DFT results

Q: What does PBE give for the titanium molybdenum vanadium silicide Ti2MoVSi4 [Pmm2, no. 25] ((010) in-plane biaxial strain of -3%)?
A: The maximum first-shell Ti–neighbour separation r_max is 2.850 Å and the out-of-plane strain ε_⊥ for the (010) orientation is 2.024 %.

Task: estimate the rSCAN result for the calcium bismuth tantalum oxide Ca3BiTaO7 [I4mm, no. 107] (remark: doubtful: the gap is so narrow that the bands may be crossed or inverted).
Answer: calculated smallest direct gap 0.098 eV

As measured, Pb2Se2VO8Cl (P21) at ambient pressure has a volume of 15.75 Å³/atom (293 K, diffraction).
Task: estimate the LDA result for Pb2Se2VO8Cl [P21, no. 4] (4 GPa).
Answer: volume per atom 14 Å³ per atom

Q: What does r2SCAN give for CsTaS3 [P63mc]?
A: The unit-cell edge length a is 7.416 Å, the c is 6.040 Å, the mass density is 4.734 g/cm^3, the avg. NN distance r_NN is 2.593 Å, the shortest bond length from Cs to its first coordination sphere is 3.712 Å and the maximum first-shell Cs–neighbour separation r_max is 3.806 Å.